Q: What does AM05 give for h-RuZrAs?
A: The calculated electronic band gap is 0.00 eV.
When it is measured, the band gap is 0 eV (a metal, no gap).